Co1 Fe2 Mn1 [Imma, no. 74] by PBE (remark: doubtful: it includes the strain energy of another functional's geometry) -> formation energy 0.03 eV/atom
strontium hafnate (SrHfO₃) [Pnma, no. 62] by SevenNet-0 (machine-learned potential) -> formation energy -3.43 eV/atom [lab value: formation enthalpy -1784 kJ/mol, or -3.697 eV/atom (298 K, Kubaschewski's thermochemical tables)]
Hf1 S4 Sn1 [C2/m, no. 12], two-dimensional (2D) nanosheet, 1L by LDA (remark: doubtful: it includes the strain energy of another functional's geometry) -> formation energy -0.99 eV/atom
ordered Ga₀.₈Al₀.₂P [Imm2, no. 44] by LDA (remark: doubtful: it includes the strain energy of another functional's geometry) -> formation energy -0.45 eV/atom
Ag1 Ga1 S1 Se1 [I2₁2₁2₁, no. 24] by rSCAN (remark: doubtful: it includes the strain energy of another functional's geometry) -> formation energy -0.58 eV/atom
C1 Ge1 Si8 [P1, no. 1] by PBE -> formation energy 0.13 eV/atom
Ba1 H3 Na1 Pd1 [P6₃/mmc, no. 194] by PBEsol -> formation energy -0.54 eV/atom
YSc2InN4 [I-4m2] by PET-MAD-S 1.6 (machine-learned potential) -> formation energy -1.56 eV/atom
ordered Ge₀.₂₅Si₀.₇₅O₂ [Pmmm, no. 47] by PW91 (remark: doubtful: it includes the strain energy of another functional's geometry) -> formation energy -2.32 eV/atom
B4 N3 P1 [R-3m, no. 166], two-dimensional (2D) nanosheet, 1L by r2SCAN+D3(BJ) -> formation energy -0.79 eV/atom
In2SeS [R3m], sheet, 1 layer by PBE+D3 (remark: doubtful: it includes the strain energy of another functional's geometry) -> formation energy -0.51 eV/atom
Al1 Bi1 In1 Sb1 [R3m, no. 160] by PET-OMat-S (machine-learned potential) -> formation energy -0.02 eV/atom
Ca1 Hf1 O2 Te1 [I4mm, no. 107] by r²SCAN (remark: doubtful: it includes the strain energy of another functional's geometry) -> formation energy -2.86 eV/atom
TiTaRu4Al2 [R-3m] by PBEsol -> formation energy -0.73 eV/atom
rock-salt MgSe [Fm-3m] by PBE (remark: doubtful: it includes the strain energy of another functional's geometry) -> formation energy -1.24 eV/atom [lab value: formation enthalpy -272 kJ/mol (NaCl type (B1), 298 K)]
ordered ZrSe₁.₅Te₀.₅ [Cm, no. 8], two-dimensional (2D) nanosheet, 1L by PBE+D3(BJ) -> formation energy -1.10 eV/atom
ordered Sb₂Se₀.₅S₀.₅Te₂, two-dimensional (2D) nanosheet by revPBE (remark: doubtful: it includes the strain energy of another functional's geometry) -> formation energy -0.12 eV/atom
Al1 Cu1 Ti2 [Cmmm, no. 65] by PBE (remark: doubtful: it includes the strain energy of another functional's geometry) -> formation energy -0.22 eV/atom
Ba2 O6 Sn1 Ti1 [Fm-3m, no. 225] by PBEsol -> formation energy -2.81 eV/atom
Al5 As6 In1 [P3m1, no. 156] by PET-MAD-S 1.6+D3(BJ) (machine-learned potential) -> formation energy -0.54 eV/atom
ordered Mg₀.₂₅Cd₀.₂₅Zn₀.₅O [I-42m, no. 121] by PBEsol -> formation energy -1.66 eV/atom
ZrVS8 [P422] by PBE -> formation energy -0.79 eV/atom
S4 Sn1 V1 [P2/m, no. 10], two-dimensional (2D) nanosheet, 1L by PBE+D3(BJ) -> formation energy -0.54 eV/atom
Na2ThF6 [P-62m] by r²SCAN -> formation energy -3.84 eV/atom
Hf1 La2 O7 Zr1 [Imma, no. 74] by PBE -> formation energy -3.51 eV/atom
L10 AuCu [P4/mmm, no. 123] by LDA (remark: doubtful: it includes the strain energy of another functional's geometry) -> formation energy -0.02 eV/atom [lab value: formation enthalpy -18 kJ/mol, or -0.0932 eV per atom (at 320 K, by liquid tin solution calorimetry)]
HfTiMo2C4 [C2/m] by PET-OMAD-S (machine-learned potential) -> formation energy -0.52 eV/atom
Cd2 I1 P1 [P3m1, no. 156] by PBE (remark: doubtful: it includes the strain energy of another functional's geometry) -> formation energy -0.29 eV/atom
vanadyl molybdate (VMoO₅) [P4/n, no. 85] by rVV10 -> formation energy -2.30 eV/atom
In5GaPAs5 [Cm] by revPBE (remark: doubtful: it includes the strain energy of another functional's geometry) -> formation energy -0.26 eV/atom
aluminum sulfide (Al₂S₃) [R-3c, no. 167] by revPBE (remark: doubtful: it includes the strain energy of another functional's geometry) -> formation energy -0.94 eV/atom [lab value: Al2S3 (P61): formation enthalpy -724 kJ/mol (single crystal, 298 K)]
Si3P4 [P63/m] by PBE -> formation energy 0.07 eV/atom